DFT results

At the HSE03 level, a cadmium-for-indium substitution in β-indium(II) selenide (doped at 1 in 16, biaxially strained by -4.5% in the (0001) plane) shows a calculated largest energy gap near the Fermi level of 1.476 eV and a calculated occupied-unoccupied gap of 0.000 eV. In the lab, undoped InSe (P63/mmc) shows a band gap of 1.34 eV (single crystal, 17 K, optical absorption edge). According to PBEsol, a platinum-for-cobalt substitution in tetragonal NbCoSn (I-4m2) (doped at 1 in 8, biaxially strained by -1.5% in the (001) plane) has a calculated occupied-unoccupied gap of 0.000 eV. At the LDA level, orthorhombic TiSiO<sub>4</sub> (titanium orthosilicate) (Cmmm) (remark: doubtful: it includes the strain energy of another functional's geometry) shows an enthalpy of formation of -3.15 eV atom⁻¹. According to PBE, the (100) surface plane of monoclinic GaAlO<sub>3</sub> (C2/m) (17.3 Å thick film) has a calculated smallest direct gap of 3.426 eV. In experiments on GaAlO3 (alloy, R-3c), the band gap is 6.45 eV (film, XPS energy-loss onset). At the HSE06@PBE level, the (001) surface of cubic sodium hexafluorobismuthate (#225) (13.0 Å film) shows an electron affinity χ of 6.53 eV. According to LDA, tetragonal PbSn<sub>4</sub>Se<sub>5</sub> (I4/mmm) has a calculated occupied-unoccupied gap of 0.000 eV. According to PBE0@PBE, the (010) surface plane of monoclinic InGaN<sub>2</sub> (Cm) (8.4 Å thick film) has a calculated smallest direct gap of 2.414 eV. Experiment gives In0.5Ga0.5N (alloy, wurtzite, P63mc) a band gap of 1.75 eV (film, 295 K, optical absorption). According to vdW-DF-C09, monoclinic Si<sub>5</sub>C<sub>3</sub> (Cm) (remark: doubtful: it includes the strain energy of another functional's geometry) has an enthalpy of formation of 0.33 eV atom⁻¹. According to PBEsol, neutral fluorine at an interstitial site in monoclinic LiCuAl<sub>10</sub>O<sub>16</sub> (P2/m) (28 atoms per supercell) has a maximum change in position of a host atom of 0.174 Å. At the WC level, the (11-20) surface plane of rhombohedral HgSnCO (R3m) (3.6 Å thick film) shows an electron affinity χ of 4.08 eV. At the PBE level, the (100) surface plane of orthorhombic Hf<sub>3</sub>ZrN<sub>4</sub> (Imm2) (4.7 Å thick film) shows a WF of 3.80 eV. According to PBE, an antimony-for-germanium substitution in tetragonal Sn<sub>2</sub>CGe (P-4m2) (1 out of 8) has a substitution energy E<sub>sub</sub> of 0.45 eV. According to PBE, the (10-10) surface plane of trigonal Ti<sub>2</sub>NbAl<sub>3</sub> (P-3m1) (3.9 Å thick film) (remark: doubtful: it includes the strain energy of another functional's geometry) has a γ<sub>surf</sub> of 1.85 J/m². At the LDA level, the (11-20) surface plane of trigonal NaLi<sub>5</sub>P<sub>2</sub> (P3m1) (8.6 Å thick film) shows a valence band maximum below the vacuum level of 3.72 eV. According to PBEsol, Sb substituting for As in SrInAl2As (P3m1) (1 in 6) has a density of states N(E) averaged over approximately E<sub>F</sub> ± 0.4 eV of 0.370 states/eV per atom. According to PBEsol, a neutral missing copper atom in tetragonal BaCuGaP<sub>2</sub> (I-4m2) (25-atom cell, chemical potentials of the pure elements) has a formation energy E<sub>f</sub> of 0.56 eV.